First-principles data

At the DFT-HSE06 level, CaGeF6 (P-31c) shows a conduction-band effective mass of 0.65 m_0.

At the r2SCAN+rVV10 level, monoclinic Ni6Pd4Co3Fe (Pm) shows a net magnetization of 1.05 Bohr magnetons per atom.

Experiment gives WP (Pnma) a volume of 14.39 Å³/atom (diffraction). According to DFT-PBEsol, MnP-type WP (Pnma) has an atomic volume of 14.3 Å³/atom.

At the MACE-MPA-0 (machine-learned potential) level, monoclinic Hf2NbTe3SSe2 (Cm) (remark: doubtful: it includes the strain energy of another functional's geometry) shows a formation energy per atom of -0.95 eV per atom.